Calculated properties

ordered In0.875Al0.125P [#216] was studied in AMSET without the carriers' screening of phonons (r²SCAN's bands fitted to HSE06's, with spin-orbit coupling), where its electron mobility at 900 K (AMSET) equals 266 cm²/(V s), its AMSET power factor at 900 K and optimal electron doping equals 11.4 μW/(cm K²), its Seebeck coefficient calculated with AMSET at 900 K and an electron concentration of 10¹⁹ cm⁻³ equals -189 μV K⁻¹, its peak n-type ZT at 900 K with an assumed lattice thermal conductivity equals 0.67, its AMSET-calculated n-type mobility at 900 K along the axis with the second-highest mobility equals 266 cm²/(V s) and its Fröhlich scattering rate for electrons in the pristine material at 900 K equals 42.0 per ps.
Na2MgCrF7 weberite was studied in r2SCAN, where its ρ equals 3.16 g/cm³, its formation energy ΔEcp relative to the most competing phases equals -2 meV/atom and its E_coh equals 4.53 eV atom⁻¹.
Within r²SCAN+DMFT at 600 K with a fixed double counting, MnFe4Ga [#2] is found to have a DMFT luminous transmittance of a 10 nm thick metallic film of 20 %, a band gap in the paramagnetic state (DMFT optics) of 0.0 eV, a DMFT optical conductivity integrated up to 0.5 eV, normalized to the band-structure value of 67 %, a DMFT-calculated linear absorption coefficient for 5000 nm light of 26.9 per μm, a 5000 nm optical reflectivity within DMFT of 83 % and a solar absorptance αs of a planar surface (DMFT) of 36.1 %.
The (100) surface of Sb [Im-3m] was studied in r²SCAN+rVV10 (remark: perhaps lowered by a distortion), where its surface energy equals 0.2 J/m^2.
KCuTe2 [#14] (temperature: 300) was studied in HSE06, where its component of the lattice thermal conductivity tensor along c at 300 K (DFT-HSE06, BTE) equals 0.37 W/m-K and its increase in lattice thermal conductivity on isotopic purification at 300 K (HSE06) equals 0.32 %.
Within r²SCAN+rVV10, Sc2Si(013) surface [#62] is found to have a surface energy of 1.6 J/m^2.
In the lab, CoFeO(PO4) (Pnma) shows a volume of 10.90 Å³/atom (diffraction). CoFeO(PO4) [#62] was studied in r²SCAN+U, where its volume per atom equals 11 Å³/atom.
Within Meep, on r²SCAN, ordered Zr0.5Ti0.5As [#164] is found to have an extinction ratio of the wire-grid polariser at a wavelength of 365 nm of 28.6 dB and a transmittance of the wire-grid polariser at a wavelength of 365 nm of 65 %.
ordered ZnSnSb0.5P1.5 [#5] was studied in r2SCAN, where its modulus of elasticity in shear equals 38 GPa and its elastic modulus equals 96 GPa.
Within HSE06, NaLaTa2O7 [#119] is found to have a volume per atom of 15 Å³/atom.
Fe2Ni3(110) surface [#12] was studied in r2SCAN, where its surface energy equals 2.5 J/m^2.
In5As3S3 [#25] was studied in evGW0 from r²SCAN, where its minimum vertical QP gap in eigenvalue-only self-consistent GW with fixed W (evGW0) equals 1.23 eV.
GaSbO4 [Cmmm] (temperature: 300, mass of: Ga, mass: 52.0) was studied in Boltzmann equation in r²SCAN+U, with Ga's mass set to 52, where its off-diagonal fraction of the phonon thermal conductivity at 300 K in an r2SCAN+U BTE calculation with the mass of one atomic species changed equals 1.00 %, its 4ph share of the total scattering rate of heat-carrying phonons at 300 K (r2SCAN+U phonon BTE, mass substitution on one element) equals 4.0 %, its phonon MFP at 50% κL accumulation at 300 K from the r2SCAN+U BTE with the atomic mass of one element modified equals 63.4 nm, its r²SCAN+U phonon BTE thermal conductivity in the a direction at 300 K with a modified mass for one atomic species equals 36.71 W/m-K, its r2SCAN+U phonon thermal conductivity in the b direction at 300 K from the Boltzmann transport equation with one element's atomic mass changed equals 18.87 W/m-K and its κL along c at 300 K (r2SCAN+U BTE, modified mass for one element) equals 47.89 W/m-K.
BaCu3Ge2 [#191] was studied in r2SCAN, where its heat of formation equals -0.1 eV atom⁻¹.
Within MPB, on r²SCAN with the gap of HSE06, scheelite SrWO4 is found to have a minimum wavelength for anomalous GVD in a waveguide of 603 nm.
As measured, Ca2Ga2SiO6(OH)2 (I-4) has a volume of 11.89 Å³/atom (diffraction). Within r²SCAN+rVV10, Ca2Ga2SiO6(OH)2 [#121] is found to have a volume per atom of 12 Å³/atom.
Within r2SCAN, Sr2AmTiO6 [#123] is found to have a volume per atom of 14 Å³/atom.
Within r²SCAN+rVV10, Ho4MgS7 [Cm] is found to have a ρ of 5.86 g/cm³ and a formation energy ΔEcp relative to the most competing phases of 19 meV/atom.
Pd5Au2 [#12] was studied in r2SCAN, where its ρ equals 14.01 g/cm³, its formation energy ΔEcp relative to the most competing phases equals 4 meV/atom, its E_coh equals 3.95 eV atom⁻¹ and its Fermi-level density of states equals 1.06 per eV per atom.
ordered Hf0.5Zr0.5C [#123] was studied in the bands' velocities (r²SCAN, with PBEsol's spin-orbit correction), where its plasma energy ħω_p (r2SCAN) equals 3.17 eV.
Within r²SCAN+rVV10, MoNi8 [#139] is found to have a bulk elastic modulus of 243 GPa.
Within r2SCAN, Nb2MoOs [Fm-3m] is found to have a volume per atom of 16 Å³/atom.
ordered CdSiAs0.5P1.5(210) surface [#5] was studied in r²SCAN+rVV10, where its surface energy equals 0.9 J/m^2.
LaF3 [#194] was studied in r2SCAN, where its r2SCAN electronic dielectric constant equals 2.76.